TbVO3 (space group Pnma) / r²SCAN+U / shear modulus 94 GPa
Cu2ZnSiSeS3 (space group P1) / r2SCAN meta-GGA / net magnetic moment 0.00 μB per atom
MgCdSi2As4 (space group I-4), gap: own / r²SCAN with the gap of VASP's r²SCAN, with independent particles / thickness for an optical density of 3 at 193 nm 45 nm / film's refractive index n at 193 nm 1.53 / film's extinction coefficient k at 193 nm 2.39
stannite-type CuZn2InS4 / a model fitted to full electron-phonon transport (PBEsol, on bands fitted to HSE06's) / peak power factor with electrons 6.3 μW/(cm K²)
spinel HgCr2O4 / r²SCAN+U / volume 11.8 Å³ per atom [measured: volume = 11.53 Å³/atom (293 K, diffraction)]
russellite Bi2WO6 / G0W0 with spin-orbit coupling / computed band gap 3.68 eV
Sb3AsS6 (space group Pmc21) / r²SCAN+rVV10 / density 4.38 g/cm³ / energy above competing phases 20 meV/atom / cohesive energy 3.25 eV/atom
crednerite (CuMnO2) / PBEsol with ACBN0's U's / mean U of the most electronegative anion's p shell by ACBN0 5.6 eV
La4CO3 (space group Cmmm) / r²SCAN+rVV10 / net magnetic moment 0.00 μB per atom
CsSm2CuS4 (space group Cmcm) / r²SCAN+rVV10 / bulk modulus 59 GPa
Cu2VO3(AsO4) (space group Cc), temperature: 300 / HSE06 hybrid DFT (remark: without scattering by spins) / lattice thermal conductivity in its best direction at 300 K by the Boltzmann equation in HSE06 2.52 W/(m K) / mean lattice thermal conductivity with one isotope of each element at 300 K by the Boltzmann equation in HSE06 1.89 W/(m K) / lattice thermal conductivity along a at 300 K by the Boltzmann equation in HSE06 1.43 W/(m K) / lattice thermal conductivity along b at 300 K by the Boltzmann equation in HSE06 1.98 W/(m K) / lattice thermal conductivity along c at 300 K by the Boltzmann equation in HSE06 1.73 W/(m K)
(21-31) YRu3B2 surface (space group P6/mmm) / r2SCAN meta-GGA / surface energy 2.36 J/m²
Cu2CdSiTe2Se2 (space group C2) / HSE06 hybrid DFT / computed least direct gap 1.36 eV
YGaN2 (space group Pmc21) / r2SCAN meta-GGA / density 5.37 g/cm³ / energy above competing phases 216 meV/atom / cohesive energy 5.22 eV/atom
Li2BeSiS4 (space group Pc) / HSE06 hybrid DFT / computed band gap 4.71 eV
La2PtO4 (space group I4/mmm) / r²SCAN+rVV10 / bulk modulus 148 GPa
(11-22) ordered Y5Ge1.5Si1.5 surface (space group P-62m) / r2SCAN meta-GGA / surface energy 1.26 J/m²
Y2InSn3 (space group Cmmm) / G0W0@r²SCAN / lifetime of electrons at 2 eV by G0W0 13.7 fs / inelastic mean free path of electrons at 2 eV by G0W0 6.8 nm / inelastic mean free path of electrons at 5 eV by G0W0 1.0 nm / lifetime of holes at 2 eV by G0W0 7.4 fs / inelastic mean free path of holes at 2 eV by G0W0 4.0 nm
AgMg2GaTe4 (space group I-42m) / phonons at Γ and the response to a field (r²SCAN) / static permittivity, as AMSET was given it 9.0 / polar phonon's effective energy 28 meV
Zn2SnSiP4 (space group I-4), element: Si / r²SCAN, harmonic / lowest optical phonon at Γ (negative if imaginary) by r2SCAN 97 cm⁻¹ / highest phonon at Γ without the LO shift by r2SCAN 459 cm⁻¹ / lowest phonon among the waves that double the cell (negative if imaginary) by r2SCAN 71 cm⁻¹ / most imaginary phonon (negative, or 0 if there is none) by r2SCAN 0 cm⁻¹ / top of the phonon spectrum by r2SCAN 476 cm⁻¹ / mean phonon frequency by r2SCAN 253 cm⁻¹
Na2Pd2Sb (space group C2/c) / r2SCAN meta-GGA / net magnetic moment 0.00 μB per atom
Ba2NdAlO5 (space group P21) / G0W0@r²SCAN (remark: 4f levels left out) / computed least direct gap by G0W0, before the exciton 6.04 eV
α-Nd2S3 / r2SCAN meta-GGA / bulk modulus 78 GPa
Sc2Mg3Os (space group P4/mmm) / r2SCAN meta-GGA / computed band gap 0.00 eV